formula	space group	system	method	volume per atom [A^3/atom]	experimental value
BaHfS3 (barium hafnium sulfide)	P4mm, no. 99	-	PBEsol	24.3	-
In3GaP4 (indium gallium phosphide)	Pmmm, no. 47	at a pressure of 4.5 GPa	PET-OMAD-S (machine-learned potential)	18.6	-
cubic SrSnO3	Pm-3m	-	PET-OMat-S (machine-learned potential)	13.9	SrSnO3 (Pnma): volume = 13.07 Å³/atom (diffraction)
Hg2Mg2SeTe3	Pm, no. 6	-	PBEsol	32.4	-
Al5B3N8	Pm, no. 6	-	SevenNet-0 (machine-learned potential)	8.8	-
Fe2CuNi5 intermetallic	Pmmm, no. 47	(001) plane strained biaxially by +1%	PBE	11.4	-
AlO4Sb	P3_121, no. 152	-	PBEsol	15.3	-
SrPbTi2O6 (strontium lead titanium oxide)	P4/mmm, no. 123	-	SCAN	12.0	-
GaIn3Se2Te2	P3m1, no. 156	(0001) plane strained biaxially by -3.6%	PBE+D3(BJ)	29.4	-
HgZn2SeTe2	P3m1	-	PBEsol+D3(BJ)	27.7	-
Ta2SiGe	Pmmm	-	PBEsol	15.9	-
NbTaV2O8 (niobium tantalum vanadium oxide)	Pm, no. 6	(001) plane strained biaxially by +0.5%	PBE	11.4	-
CuGeO2	P4/nmm, no. 129	-	rev-vdW-DF2	13.4	-
Al2Cu intermetallic	I4/mmm, no. 139	-	PBEsol	14.3	Al2Cu (I4/mcm): volume = 14.96 Å³/atom (diffraction)
HfMoN2	P-6m2	-	MACE-MPA-0 (machine-learned potential)	12.4	-
Co3NiSi8	C2/m	-	GFN1-xTB (tight binding)	13.9	-
chalcopyrite CuInS2	-	(001) plane strained biaxially by +2%	PET-MAD-S 1.6 (machine-learned potential)	21.4	unstrained CuInS2 (I-42d): volume = 21.22 Å³/atom (diffraction)
CdO (cadmium oxide)	Fm-3m, no. 225	-	PBE+D3(BJ)	13.1	volume = 12.94 Å³/atom (diffraction)
AlB5P6	Amm2	-	LDA	16.5	-
Ta2NbP3 (tantalum niobium phosphide)	P-6, no. 174	-	PET-OMat-S (machine-learned potential)	18.0	-
FeCo2Ni3 intermetallic	P2/m, no. 10	(001) plane strained biaxially by +0.5%	EAM (force field)	11.1	-
AlBNSb	P3m1, no. 156	at a pressure of 4 GPa	PBEsol	14.0	-
Cs2PtC2 (cesium platinum carbide)	P-3m1, no. 164	-	PBEsol	28.2	volume = 28.71 Å³/atom (diffraction)
HfO8SiZr2	I-42m, no. 121	-	PET-OMat-S (machine-learned potential)	10.9	-